crystal & space group & system & method & remark & result & measured \\
\hline
TiSi2C3 & P3m1 & neutral H interstitial, 54-atom cell & DFT (r2SCAN) & - & largest shift of a host atom 0.135 Å & - \\
orthorhombic AuCaSrSi₃ & Fmmm, No. 69 & neutral calcium-site vacancy (VCa), 24-site supercell & DFT (r2SCAN) & - & density of states within about 0.4 eV of the Fermi level 0.285 states/eV per atom & - \\
Sr3ScCrO6 & R-3c & Cl substituting for O, 1 in 24 & DFT (PBEsol) & not the ground state & substitution energy 3.78 eV & - \\
Au2Ga2Sb & P63/mmc & (0001) surface, 12.8 Å film & r²SCAN+SOC & - & surface energy 0.68 J/m² & - \\
orthorhombic GaNi₂Y₂ & Immm, No. 71 & - & hybrid DFT (HSE06) & - & density of states within about 0.4 eV of the Fermi level 0.508 states/eV per atom & - \\
stishovite (silicon(IV) oxide) & P4₂/mnm, No. 136 & gold substituting for silicon (AuSi), 1 out of 16 & r²SCAN-L & - & computed widest gap near the Fermi level 3.394 eV; computed gap between filled and empty levels 0.771 eV & undoped SiO2 (P42/mnm): optical gap 8.75 eV (single crystal, 290 K, optical absorption threshold) \\
Cr3N & P312 & neutral Cr-on-N antisite, 24-atom cell, N-rich & rev-vdW-DF2 & doubtful: it includes the strain energy of another functional's geometry & defect formation energy 6.12 eV & - \\
orthorhombic NiPdY₆ & Pmc2₁, No. 26 & titanium substituting for yttrium (TiY) (site 2 of 4), 1 out of 24 & SevenNet-0 (machine-learned potential) & - & substitution energy 0.82 eV & - \\
cubic VHf₃C₄ & Pm3̄m, No. 221 & zirconium substituting for hafnium (Zr_Hf), 1 out of 12 & BEEF-vdW & - & density of states within about 0.4 eV of the Fermi level 0.369 states/eV per atom & - \\
cubic calcium difluoride (CaF₂) & Fm3̄m, No. 225 & (311) slab, 8.2 Å thick film & DFT (r2SCAN) & - & surface energy 1.15 J/m² & CaF2 (Fm-3m): surface energy 0.45 J/m² (experimental) \\
antiperovskite tetramanganese nitride & Pm3̄m, No. 221 & - & DFT (r2SCAN) & - & volume 12.7 Å³ per atom & volume 11.57 Å³/atom (diffraction) \\
monoclinic ordered PtSe₁.₅S₀.₅ & C2/m, No. 12 & - & rev-vdW-DF2 & - & density of states within about 0.4 eV of the Fermi level 0.277 states/eV per atom & - \\